First-principles data

Sn₂Ge₃SeTe₄ (R3m, No. 160), (112̄0)-plane biaxial strain: -1.6% / r²SCAN+rVV10 / mean atomic volume 27.5 A^3/atom
NbW₄Mo (C2/m, No. 12), under uniaxial strain of +3% in the [010] direction / WC / mean atomic volume 16.2 A^3/atom
SrCaAuP (F-43m) / GGA-PBEsol / mean atomic volume 23.8 A^3/atom
2H-GaP, under uniaxial strain of +1.6% in the [112̄0] direction / GFN1-xTB (tight binding) / mean atomic volume 22.7 A^3/atom [measured: unstrained GaP (F-43m): volume 20.24 Å³/atom (diffraction)]
LaYNi₈Ge₂ (Immm, No. 71) / r²SCAN+rVV10 / mean atomic volume 14.0 A^3/atom
Cs₅AuI₄ (I4/mmm, No. 139) / PET-OMat-S (machine-learned potential) / mean atomic volume 59.2 A^3/atom
Ga₄AlN₅ (I4̄m2, No. 119), under an applied pressure of 2 GPa / PET-OMat-S+D3(BJ) (machine-learned potential) / mean atomic volume 11.2 A^3/atom
A15 Mo / GGA-PBEsol / mean atomic volume 15.6 A^3/atom [measured: Mo (Im-3m): volume 15.58 Å³/atom (diffraction)]
Au2Cu2SnSb (I4mm) / HSE / mean atomic volume 18.5 A^3/atom
ZrPtGe (F4̄3m, No. 216), under an applied pressure of 1.5 GPa / DFT-LDA / mean atomic volume 18.8 A^3/atom [measured: ZrPtGe (Pnma) at ambient pressure: volume 16.91 Å³/atom (295 K, diffraction)]
orthorhombic PtSi (Pnma) / r²SCAN / mean atomic volume 15.1 A^3/atom [measured: volume 14.95 Å³/atom (diffraction)]
SiO₂ (C222₁, No. 20) / BKS (force field) / mean atomic volume 14.8 A^3/atom [measured: volume 15.08 Å³/atom (diffraction)]
Ag₃CeBi₂ (P3̄m1, No. 164) / GGA-PBEsol / mean atomic volume 23.5 A^3/atom
MgZr₃C (Pm3̄m, No. 221) / DFT-LDA / mean atomic volume 18.5 A^3/atom
TaAl₄ (R3̄m, No. 166) / r²SCAN / mean atomic volume 16.6 A^3/atom
Y₂Ni₂Te (P6̄m2, No. 187) / r²SCAN / mean atomic volume 22.2 A^3/atom
ScYN₂ (Pmm2, No. 25) / PET-OMat-S (machine-learned potential) / mean atomic volume 13.2 A^3/atom
CsNa2InCl6 (R3) / r²SCAN+rVV10+SOC / mean atomic volume 27.7 A^3/atom
SrH₂SnO₂BrCl (Cm, No. 8) / MACE-MPA-0 (machine-learned potential) / mean atomic volume 19.0 A^3/atom
Ti₃C₂Si MAX phase / WC / mean atomic volume 11.8 A^3/atom [measured: volume 11.89 Å³/atom (diffraction)]
CsRbSn₂O₃ (R3̄m, No. 166) / r²SCAN-L / mean atomic volume 25.0 A^3/atom
WPt₈ (I4/mmm, No. 139) / DFT-LDA / mean atomic volume 14.9 A^3/atom
HfWTi2C4 (R3m) / GGA-PBEsol / mean atomic volume 10.5 A^3/atom
Ca₂SiO₄ (Fddd, No. 70) / MACE-MPA-0 (machine-learned potential) / mean atomic volume 13.6 A^3/atom [measured: Ca2SiO4 (P21/c): volume 12.36 Å³/atom (diffraction)]
RhPtZnIn (Pmmm, No. 47) / BLYP / mean atomic volume 16.9 A^3/atom
dolomite CaMgC₂O₆, under uniaxial strain of +1% in the [0001] direction / r²SCAN / mean atomic volume 10.7 A^3/atom [measured: unstrained CaMgC2O6 (R-3): volume 10.69 Å³/atom (diffraction)]
GdIr₂Ga₂ (I4/mmm, No. 139), under uniaxial strain of +2% in the [001] direction / r²SCAN / mean atomic volume 18.0 A^3/atom
HgCd₃SSe₃ (Cm, No. 8) / r²SCAN / mean atomic volume 28.1 A^3/atom
Ga₂AlAsSb₂ (Imm2, No. 44) / PET-OMat-S (machine-learned potential) / mean atomic volume 27.8 A^3/atom
KCuCl₂ (I4̄2d, No. 122) / rev-vdW-DF2 (remark: doubtful: it relaxed to a cell whose proportions differ from the given one's by over 8%) / mean atomic volume 23.9 A^3/atom
BP (P-6m2) / MS2 / mean atomic volume 10.2 A^3/atom [measured: BP (F-43m): volume 11.77 Å³/atom (diffraction)]
BaAl₃Si (I4mm, No. 107) / GGA-PBEsol (remark: doubtful: two programs disagree under PBEsol) / mean atomic volume 21.8 A^3/atom